DFT results

With HSE06@PBE, we obtain for As2S3 (P21/c) a theoretical bandgap of 2.35 eV. Experiment gives it a band gap of 2.7 eV (monoclinic alpha (orpiment), optical absorption). Calculations on a (0 0 1)-oriented Ruddlesden-Popper barium orthoplumbate surface (film thickness 13.4 Å) with HSE06@PBE yield a theoretical bandgap of 2.33 eV. In experiments on bulk Ba2PbO4 (tetragonal, I4/mmm), the band gap is 1.7 eV (powder). Calculations on AlGa3N2P2 (Pm, #6) with SCAN yield a theoretical bandgap of 0.00 eV. With WC, we obtain for a (100) thin film of sodium zinc antimonide (t ≈ 11 Å, outermost Na atoms replaced with In) a theoretical bandgap of 0.00 eV. With HSE06, we obtain for YInGa4Al2N8 (Cm, #8) a theoretical bandgap of 2.94 eV. With HSE06@PBE, we obtain for CsTlClI (P4mm) a theoretical bandgap of 3.23 eV. Calculations on a (1 1 0)-oriented gallium(III) phosphide surface (film thickness 5.8 Å) with HSE06@PBE yield a theoretical bandgap of 1.00 eV. In experiments on bulk GaP (zincblende, F-43m), the band gap is 2.25 eV (indirect). Calculations on the (11-20) surface of InScO3 (indium scandium oxide) (R3c, #161) (film thickness 5.4 Å) with PBEsol yield a theoretical bandgap of 2.16 eV. Calculations on a (0 1 0)-oriented ordered Mg0.5Zn0.5O surface (Cm, #8) (film thickness 8.2 Å) with PBEsol yield a theoretical bandgap of 2.06 eV. As measured, Mg0.5Zn0.5O (alloy, P63mc) has a band gap of 4.5 eV (film). Calculations on a (010) thin film of MgZn2S3 (magnesium zinc sulfide) (roughly 12 Å in thickness, a {110} face of the cubic parent, outermost sulfur substituted with tellurium) with PBE0@PBE yield a theoretical bandgap of 2.78 eV. Calculations on HgSnCO (R3m, #160) with r²SCAN yield a theoretical bandgap of 0.00 eV. With PBEsol+D3(BJ), we obtain for cadmium thiogallate (CdGa2S4) a theoretical bandgap of 2.20 eV. As measured, it has a band gap of 3.44 eV. With WC, we obtain for a (1 1 0)-oriented ordered Ta0.5Nb0.5 surface (Pm-3m, #221) (film thickness 9.3 Å) a theoretical bandgap of 0.00 eV. With HSE06@PBE, we obtain for a free-standing 2D crystal of SnHfO3 (tin hafnium oxide) (R-3, #148) (2-layer) a theoretical bandgap of 3.45 eV. With GLLB-SC, we obtain for ordered Si0.5Ge0.5 (P-6m2, #187) a theoretical bandgap of 0.64 eV. In experiments on Si0.5Ge0.5 (alloy, amorphous), the optical gap is 1.45 eV (film, hydrogenated a-Si,Ge:H, about 50 at.% Ge, glow discharge, Tauc plot). With PBE, we obtain for galena (lead(II) sulfide) a theoretical bandgap of 0.50 eV. As measured, PbS (Fm-3m) has a band gap of 0.4 eV (bulk). Calculations on tantala (Cmmm, #65) with HSE06@PBE yield a theoretical bandgap of 3.98 eV. In experiments on Ta2O5 (phase not stated), the band gap is 3.9 eV. With HSE06@PBE, we obtain for ordered Hg0.125Zn0.875S (Pm, #6) a theoretical bandgap of 2.42 eV. Calculations on Pb4SnSeTe4 (Imm2, #44) with HSE06 yield a theoretical bandgap of 0.80 eV. With HSE06, we obtain for a (1 1 0)-oriented chalcopyrite copper indium sulfide surface (I-42d, #122) (film thickness 9.9 Å) a theoretical bandgap of 1.61 eV. Experimentally, bulk CuInS2 (I-42d) has a band gap of 1.5 eV (optical absorption and thermoreflectance). With WC, we obtain for Ti5Ni3Si8 (Pm) a theoretical bandgap of 0.00 eV. With LDA, we obtain for a free-standing 2D crystal of 1T-tin(IV) selenide (P-3m1, #164) (2-layer) a theoretical bandgap of 0.52 eV. When bulk SnSe2 (CdI2 type, P-3m1) is measured, the band gap is 0.97 eV (single crystal, 300 K, indirect, forbidden transitions, optical absorption edge). With revPBE+D3(BJ), we obtain for a (11-20)-oriented Cd2AsCl surface (P3m1, #156) (film thickness 6.6 Å) a theoretical bandgap of 1.11 eV. Calculations on a free-standing 2D crystal of 2H-lead(II) iodide (P-3m1, #164) (3-layer) with PBEsol yield a theoretical bandgap of 2.24 eV. When bulk PbI2 (P-3m1) is measured, the band gap is 2.4 eV. Calculations on a (1 0 0)-oriented ordered Cd0.5Hg0.5S surface (Pmn21, #31) (film thickness 6.2 Å) with HSE06@PBE yield a theoretical bandgap of 2.53 eV. Calculations on a (10-10)-oriented ordered Hg0.5Zn0.5S surface (P63mc, #186) (film thickness 3.4 Å) with HSE06 yield a theoretical bandgap of 2.36 eV. With WC, we obtain for a (1 1 0)-oriented aluminum arsenide surface (film thickness 12.0 Å) a theoretical bandgap of 0.98 eV. Experimentally, bulk AlAs (F-43m) has a band gap of 2.16 eV (298 K). With PBE0@PBE, we obtain for a (0 1 0)-oriented niobium(V) oxide surface (Pmmn, #59) (film thickness 19.3 Å) a theoretical bandgap of 3.89 eV. As measured, bulk Nb2O5 (orthorhombic, Pbam) has a band gap of 3.5 eV. With GLLB-SC, we obtain for HfZrTi2O8 (P2) a theoretical bandgap of 5.28 eV. Calculations on chalcopyrite AIS (I-42d, #122) with HSE06@PBE yield a theoretical bandgap of 1.43 eV. Measurements on it find a band gap of 1.9 eV (chalcopyrite, 298 K, low-temperature form). Calculations on the (0001) surface of β-Si3N4 (P63/m) (5.9 Å film) with LDA yield a theoretical bandgap of 2.24 eV. When bulk Si3N4 (amorphous) is measured, the band gap is 5.0 eV (approximate value). With HSE06@PBE, we obtain for Al4PSbAs2 (Pm, #6) a theoretical bandgap of 1.31 eV.